Computed values

crystal; symmetry; case; functional; remark; result; measured
orthorhombic InGaB2Sb4; Amm2; -; r2SCAN meta-GGA; -; atomic volume 25 Å^3/atom; -
monoclinic TaW2VP4; C2; -; r2SCAN meta-GGA; -; formation energy per atom -0.7 eV per atom; -
monoclinic Be2Sn2P3Sb; C2; on the lattice of Be2Sn2P3As; HSE06 hybrid DFT; -; theoretical band gap E_g 0.8 eV; -
cotunnite-type PbBr2; Pnma; -; DD-RSH-CAM; -; theoretical lowest direct band-gap energy E_dir 4.599 eV; band gap 4.1 eV (8 K, two-photon excitation spectroscopy)
tetragonal Ca2CuAl7; P4mm; -; SG4; -; atomic volume 20 Å^3/atom; -
monoclinic ordered In0.5Ga0.5Br3; C2; -; r²SCAN+D3(BJ); -; atomic volume 30 Å^3/atom; -
beta-Si3N4; -; -; DFT-LDA; -; theoretical band gap E_g 4.2 eV; Si3N4 (amorphous): band gap 5.0 eV (stoichiometric)
orthorhombic SiSO; I212121; -; DFT (PBEsol); doubtful: the cell and its end members may not have kept one structure; enthalpy of mixing ΔH_mix from the I-42d end members SiS2 and SiO2 98.14 meV/atom; -
D019 Fe3Sn; -; -; r2SCAN meta-GGA; -; net magnetization 2.0 μ_B/atom; saturation moment per atom 1.7 μB (single crystal, 2 K, SQUID magnetometry)
trigonal RaMgSbH; P3m1; -; PET-MAD-S 1.6 (machine-learned potential); -; lowest optical phonon frequency at Γ (imaginary shown as negative) 71.91 cm-1; -
tetragonal Cd5S2SeTe2; I-4m2; -; Stillinger-Weber (force field); -; atomic volume 29 Å^3/atom; -
monoclinic Ca4PBiBrCl; P2/m; -; SevenNet-0+D3(BJ) (machine-learned potential); -; B_0 33 GPa; -